Task: estimate the PBEsol result for TiO<sub>2</sub>-II (Pbcn).
Answer: lattice constant a 4.541 Å, lattice constant b 5.498 Å, lattice constant c 4.886 Å, density 4.349 g/cm³, mean distance to the nearest neighbour 1.871 Å and shortest distance between two atoms 1.871 Å
Experimentally, it has a = 4.531, b = 5.501, c = 4.906 Å (powder, on the paper's own axes) and a density of 4.37 g/cm³ (srilankite).

Q: What does PBEsol give for the neutral nitrogen vacancy (VN) (site 2 of 8) in Si<sub>5</sub>GeN<sub>8</sub> (Pm) (28-atom supercell, referenced to the pure elements)?
A: The formation energy is 5.27 eV.

Task: estimate the MACE-MPA-0 (machine-learned potential) result for ReW<sub>3</sub>S<sub>4</sub>Se<sub>4</sub> (R3m) (remark: doubtful: it includes the strain energy of another functional's geometry).
Answer: formation energy -0.54 eV/atom

Task: estimate the LDA result for the neutral carbon vacancy (VC) (site 4 of 5) in SnSi<sub>4</sub>C<sub>5</sub> (Cm) (30-atom supercell, referenced to the pure elements) (remark: doubtful: it includes the strain energy of another functional's geometry).
Answer: formation energy 4.60 eV